DFT results

Cu2Ag2O3 (Fddd), P_O center (next to 4 Cu), 1 out of 12
functional: PBEsol
lattice constant a: 8.377 Å
b: 8.425 Å
c-axis lattice parameter: 10.68 Å
mean distance between the dopant and its 4 nearest neighbours: 2.179 Å
change in average atomic volume: 3.447 %

Hf2CSn (R-3m)
functional: r²SCAN
lattice constant a: 3.350 Å
c-axis lattice parameter: 21.65 Å

ordered In0.5Ga0.5As0.5Sb0.5 (P-4m2), Sn_As center (next to 4 Ga), 1 out of 8
functional: r²SCAN
lattice constant a: 4.324 Å
c-axis lattice parameter: 12.43 Å
mean distance between the dopant and its 4 nearest neighbours: 2.642 Å
change in average atomic volume: 1.194 %

CsCl-type CoSi (Pm-3m), Fe_Si center, 1 out of 16
functional: r²SCAN
lattice constant a: 2.767 Å
mean distance between the dopant and its 8 nearest neighbours: 2.432 Å
change in average atomic volume: 0.466 %

V3SrO7 (Pmmn), Cl_O center (2-fold site), 3.57% Cl-doped
functional: HSE06
lattice constant a: 5.311 Å
b: 10.42 Å
c-axis lattice parameter: 5.722 Å
mean separation between the doped site and its nearest neighbour (NN): 2.265 Å
change in average atomic volume: 2.892 %

AuBaO2 (P63/mmc)
functional: r²SCAN
lattice constant a: 4.224 Å
c-axis lattice parameter: 12.04 Å

InMoO4 (C2/c)
functional: r²SCAN
lattice constant a: 6.899 Å
b: 10.92 Å
c-axis lattice parameter: 4.962 Å
mass per unit volume: 6.563 g/cm3
mean nearest-neighbour (NN) spacing: 1.913 Å
angle between the a and c axes of the conventional cell: 131.9 °

ordered Cd0.5Zn0.5Se0.75Te0.25 (C2), Ga_Zn center, 12.5% Ga-doped
functional: r²SCAN
lattice constant a: 13.33 Å
b: 6.060 Å
c-axis lattice parameter: 6.066 Å
mean distance between the dopant and its 4 nearest neighbours: 2.583 Å
change in average atomic volume: 1.312 %

In3Se2S (C2/m), Si_In center (site 3 of 3), 1 out of 18
functional: r²SCAN+D3(BJ)
lattice constant a: 11.85 Å
b: 4.046 Å
c-axis lattice parameter: 13.25 Å
mean distance between the dopant and its 4 nearest neighbours: 2.474 Å
change in average atomic volume: -4.465 %

Sn5CdTe6 (C2/m), Bi_Sn center (site 1 of 3), 1 out of 15
functional: r²SCAN
lattice constant a: 7.774 Å
b: 13.39 Å
c-axis lattice parameter: 7.755 Å
mean distance between the dopant and its 6 nearest neighbours: 3.184 Å
change in average atomic volume: 0.506 %

VTi6Sb2 (P-62m)
functional: r²SCAN
lattice constant a: 7.280 Å
c-axis lattice parameter: 3.514 Å

ScV2B6 (P6/mmm), Mn substituting for V, 1 in 12
functional: r²SCAN
remark: doubtful
lattice constant a: 5.233 Å

Al5Ag2Sr (Immm), Li_Ag center, 1 out of 8
functional: r²SCAN
lattice constant a: 4.167 Å
b: 7.505 Å
c-axis lattice parameter: 10.11 Å
mean distance between the dopant and its 7 nearest neighbours: 2.642 Å
change in average atomic volume: -0.294 %

MgCa3O4 (Cmmm)
functional: r²SCAN
lattice constant a: 6.602 Å
b: 9.329 Å
c-axis lattice parameter: 3.302 Å

LaCr4Se8 (R-3m), Mn substituting for Cr (site 2 of 2), 1 in 8
functional: PBEsol
lattice constant a: 7.234 Å
c-axis lattice parameter: 20.17 Å
mean distance between the dopant and its 6 nearest neighbours: 2.487 Å
change in average atomic volume: 0.375 %

ordered Cd0.5Hg0.5S0.5Se0.5 (Pm), Au_Cd center (site 1 of 2), 1 out of 8
functional: r²SCAN
lattice constant a: 6.962 Å
b: 4.262 Å
c-axis lattice parameter: 7.324 Å
mean distance between the dopant and its 4 nearest neighbours: 2.612 Å
change in average atomic volume: -0.929 %

SnSb2Te4 (R-3m), Au_Sn center, 1 out of 4
functional: r²SCAN+rVV10
lattice constant a: 4.296 Å
c-axis lattice parameter: 41.24 Å
mean distance between the dopant and its 6 nearest neighbours: 2.980 Å
change in average atomic volume: -3.666 %

Mn2BaPAs (I4mm), Ga_Mn center, 1 out of 10
functional: r²SCAN
lattice constant a: 4.169 Å
c-axis lattice parameter: 13.23 Å
mean distance between the dopant and its 4 nearest neighbours: 2.483 Å
change in average atomic volume: 16.04 %

In7MgSr2 (P-4m2), Zn_In center (site 2 of 5), 1 out of 28
functional: r²SCAN
lattice constant a: 4.764 Å
c-axis lattice parameter: 12.42 Å
mean distance between the dopant and its 4 nearest neighbours: 2.803 Å
change in average atomic volume: -1.526 %

wolframite InTaO4 (P2/c), Pt substituting for In, 12.5% Pt
functional: HSE06
lattice constant a: 4.820 Å
b: 5.803 Å
c-axis lattice parameter: 5.155 Å
mean distance between the dopant and its 6 nearest neighbours: 2.117 Å
change in average atomic volume: -0.419 %

AlHg2Cu5 (Fmmm)
functional: r²SCAN
remark: doubtful: the k-mesh, or the interpolation on it, may be too coarse
lattice constant a: 5.934 Å
b: 6.065 Å

Ca4Al6O13 (I-43m)
functional: PBEsol
lattice constant a: 8.784 Å
expt.: a = 8.86 Å (X-ray diffraction)

ZrTi6Sn4 (C2/m), Al substituting for Sn (12-fold site), 1 in 12
functional: r²SCAN
lattice constant a: 9.854 Å
b: 5.686 Å
c-axis lattice parameter: 8.196 Å
mean distance between the dopant and its 12 nearest neighbours: 3.056 Å
change in average atomic volume: -0.633 %

SnIr (P-3m1), Ni_Sn center, 1 out of 18
functional: r²SCAN
lattice constant a: 3.962 Å
c-axis lattice parameter: 5.636 Å
mean distance between the dopant and its 6 nearest neighbours: 2.558 Å
change in average atomic volume: -1.330 %